MgCo₂V₂O₈ (C2/m), point defect Sn_{V}, 1 in 4 by HSE06 (remark: doubtful) → calculated largest spacing between adjacent energy levels near the Fermi level 1.354 eV
Ir₂Pt (I4/mmm), point defect Pd_{Pt}, 1 in 9 by PBEsol → ΔE_sub 0.08 eV
Y₃CuAl₃Si₂ (P31m), point defect Ga_{Al}, 1 in 9 by HSE06 (remark: doubtful: it includes the strain energy of another functional's geometry) → ΔE_sub 0.03 eV
AuZn₅ (P2₁/m), (010) surface, 4.0 Å film by PBEsol → WF 3.94 eV
HfN (hafnium(III) nitride) (P6₃/mmc), (10-10) surface, 10.8 Å film by rev-vdW-DF2 → calculated E_gap 0.00 eV [expt.: bulk HfN (Fm-3m): band gap 0 eV (a metal, no gap)]
BaZnOS (barium zinc oxysulfide) (Pca2₁), (100) surface, 15.6 Å film by vdW-DF3-opt1 → ionization potential (IP) 4.48 eV
AuCuIn₂Te₄ (Fmm2) by r2SCAN → a 8.972 angstrom, b-axis length 8.978 angstrom, lattice parameter c 12.62 angstrom, ρ 6.536 g/cm³, mean nearest-neighbour (NN) spacing 2.661 angstrom, mean bond length at the Cu site for 4-fold coordination 2.577 angstrom
AuAsTe (Pca2₁), point defect V_{Te}⁰, 24-atom cell, from the pure elements by rVV10 → E_form 1.97 eV
TiCuSn₄ (P4/mcc), point defect Zr_{Ti}, 1 in 4 by PBEsol → N(E) within ~0.4 eV of EF 0.607 states/eV per atom
Ti₅TaC₅ (P-1), point defect V_{C}⁰ (site 3 of 3), 33-atom cell, from the pure elements by r2SCAN → E_form 1.39 eV
HgZn₃SSe₃ (Cm), (010) surface, 8.0 Å film by LDA → CBM depth below vacuum 4.53 eV
Ba₃In₃Ga₂ (P6₃/mmc) by r2SCAN → N(E) within ~0.4 eV of EF 0.478 states/eV per atom
TaNbMo₂S₈ (Pmm2), point defect Fe_{Nb}, 1 in 4 by LDA (remark: doubtful: it includes the strain energy of another functional's geometry) → ΔE_sub 1.07 eV
CsKZnSn (P2₁/m), point defect Snᵢ⁰, 32-atom cell, from the pure elements by PET-OMat-S+D3(BJ) (machine-learned potential) → E_form 0.85 eV
Sb₂Te₃ (diantimony tritelluride) (P-3m1) by LDA → calculated E_gap 0.21 eV [expt.: Sb2Te3 (phase not stated): band gap 0.3 eV (thermal gap, slowly crystallized samples; zero gap also reported)]
Zr₄C₂NO (Cmmm) by SevenNet-0 (machine-learned potential) → ΔEf -1.55 eV per atom